{"compound": "cubic AsTe", "space_group": "Fm-3m", "system": "ε_[001] = -1%, uniaxial", "method": "HISS+SOC", "V/N [Å³/atom]": 25}
{"compound": "Mn5Ni7", "space_group": "Cmmm", "method": "MACE-MPA-0 (machine-learned potential)", "remark": "without LO-TO splitting", "highest-frequency Γ mode without LO–TO splitting [cm^-1]": 201}
{"compound": "monoclinic W4S4Te3Se", "space_group": "Cm", "system": "ε_[010] = -2.4%, uniaxial", "method": "r2SCAN+D3(BJ)", "E(ε) − E(0) [meV per atom]": 8.031, "stress along the uniaxial loading direction (positive for tension) [GPa]": -5.165}
{"compound": "tetradymite-type Bi2Te2Se", "space_group": "R-3m", "system": "+4.5% uniaxial strain along [11-20], other dimensions held", "method": "rVV10", "E(ε) − E(0) [meV per atom]": 14.16, "stress along the uniaxial loading direction (positive for tension) [GPa]": 2.824}
{"compound": "Hf2CoIn", "space_group": "P4/mmm", "system": "spins ferromagnetic", "method": "DFT (LDA)", "remark": "doubtful: it includes the strain energy of another functional's geometry", "formation energy per atom [eV atom⁻¹]": -0.3}
{"compound": "trigonal NbSn2S2Se4", "space_group": "P3m1", "system": "(0001) in-plane biaxial strain of -1.2%", "method": "r2SCAN+D3(BJ)", "theoretical E_gap [eV]": 0.0}
{"compound": "tetragonal Sr2TaNbN2O4", "space_group": "P4cc", "system": "at 2.5 GPa", "method": "DFT-HSE06", "theoretical smallest direct gap [eV]": 2.694}
{"compound": "theta-Al2O3", "space_group": "C2/m", "method": "DFT-PBEsol", "V/N [Å³/atom]": 9, "experimental value": "volume 9.37 Å³/atom (diffraction)"}
{"compound": "tetragonal ScPb2TaO6", "space_group": "P4/mbm", "method": "optB88-vdW", "remark": "doubtful: it includes the strain energy of another functional's geometry", "energy relative to the ordered I4/m structure [meV per atom]": 25.40}
{"compound": "orthorhombic MgIr2Se6", "space_group": "Cmmm", "method": "MACE-MPA-0 (machine-learned potential)", "lowest zone-centre optic mode frequency (negative when imaginary) [cm^-1]": -76.61}
{"compound": "tetragonal MnAlSn", "space_group": "P4/nmm", "method": "PET-OMat-S (machine-learned potential)", "lowest zone-centre optic mode frequency (negative when imaginary) [cm^-1]": 89.98}
{"compound": "cubic K2PdF6", "space_group": "Fm-3m", "method": "DFT-PBEsol", "νH": 0.290, "aggregate compressional wave velocity VP [km/s]": 3.075, "speed of sound (shear waves, polycrystal) [km/s]": 1.673, "Debye characteristic temperature from elastic data [K]": 222.7}
{"compound": "tetragonal Fe2AuPdNi4", "space_group": "P4/mmm", "method": "SevenNet-0 (machine-learned potential)", "C44 [GPa]": 70.87, "νH": 0.358, "aggregate compressional wave velocity VP [km/s]": 4.094, "speed of sound (shear waves, polycrystal) [km/s]": 1.925, "Debye characteristic temperature from elastic data [K]": 275.4}
{"compound": "trigonal SiSb4Te7", "space_group": "P-3m1", "method": "vdW-DF3-opt2", "formation energy per atom [eV atom⁻¹]": -0.1}
{"compound": "tetragonal PrSeCl", "space_group": "P4/nmm", "system": "in the PrTeCl lattice", "method": "PBEsol+SOC", "largest single-site spin moment (m_max) [μ_B]": 1.929, "maximum on-site orbital magnetic moment (absolute value) [μ_B]": 1.766}
{"compound": "Al5PAs2Sb2", "space_group": "I-4m2", "method": "rSCAN", "V/N [Å³/atom]": 25}
{"compound": "CrPt2Al", "space_group": "P4/mmm", "system": "on the lattice of CrPt2Ga", "method": "PET-OMat-S (machine-learned potential)", "bulk modulus K [GPa]": 158}
{"compound": "monoclinic C14H24Sn2", "space_group": "C2/m", "method": "HSE06+D3", "V/N [Å³/atom]": 11}
{"compound": "trigonal WMoAs2Br2", "space_group": "P3m1", "system": "(0001) in-plane biaxial strain of -2%", "method": "r2SCAN+D3(BJ)", "average electron effective mass [m_e]": 0.44}
{"compound": "Ti2VPtN", "space_group": "P4/mmm", "method": "SCAN", "remark": "doubtful: it includes the strain energy of another functional's geometry", "formation energy per atom [eV atom⁻¹]": -1.3}
{"compound": "C4H4As8", "space_group": "P21/c", "system": "at 16 GPa", "method": "DFT-r2SCAN", "longest H–neighbour distance in the first coordination sphere [Å]": 1.082, "volume strain εV [%]": -33.20}
{"compound": "tetragonal Co2NiGa3", "space_group": "P4/mmm", "system": "(001) in-plane biaxial strain of -1%", "method": "OFR2", "theoretical E_gap [eV]": 0.0}
{"compound": "Mn5Rh", "space_group": "P4/mmm", "method": "DFT-r2SCAN", "speed of sound (shear waves, polycrystal) [km/s]": 2.619, "Debye characteristic temperature from elastic data [K]": 350.6}
{"compound": "tetragonal Pt4Pd4Ga", "space_group": "I4/mmm", "method": "DFT-PBEsol", "remark": "without LO-TO splitting", "highest-frequency Γ mode without LO–TO splitting [cm^-1]": 219}
{"compound": "elpasolite Cs2NaYBr6", "space_group": "Fm-3m", "system": "+0.8% biaxial strain in the (001) plane", "method": "PET-OMat-S (machine-learned potential)", "E(ε) − E(0) [meV per atom]": 0.458, "mean in-plane stress σ∥ (positive = tensile) [GPa]": 0.234}
{"compound": "tetragonal CoPt4", "space_group": "I4/mmm", "system": "(001) in-plane biaxial strain of +0.8%", "method": "DFT-PBEsol", "N(E) within ~0.2 eV of EF [states/eV per atom]": 1.412, "spin polarisation of the electronic states near the Fermi level [%]": -9.46, "largest single-site spin moment (m_max) [μ_B]": 1.920, "M_orb for the most magnetic atomic species [μ_B]": 0.062, "mean in-plane stress σ∥ (positive = tensile) [GPa]": 2.674}
{"compound": "monoclinic Ta4ReTe10", "space_group": "Cm", "method": "r2SCAN+rVV10", "V/N [Å³/atom]": 27}
{"compound": "monoclinic WMo6", "space_group": "C2/m", "method": "PET-OMAD-S (machine-learned potential)", "V/N [Å³/atom]": 15}
{"compound": "monoclinic Ga4As3F3", "space_group": "Cm", "method": "DFT-PBEsol", "V/N [Å³/atom]": 19}
{"compound": "Ca2MgRhO6", "space_group": "R-3", "system": "-1.2% biaxial strain in the (0001) plane", "method": "OFR2", "remark": "not the ground state", "N(E) within ~0.2 eV of EF [states/eV per atom]": 0.299, "spin polarisation of the electronic states near the Fermi level [%]": 13.07, "largest single-site spin moment (m_max) [μ_B]": 1.269}
{"compound": "tetragonal MgAg2GeTe4", "space_group": "I-42m", "method": "PET-OMat-S (machine-learned potential)", "V/N [Å³/atom]": 33}
{"compound": "YAg2Si2", "space_group": "I4/mmm", "method": "DFT-r2SCAN", "formation energy per atom [eV atom⁻¹]": -0.4}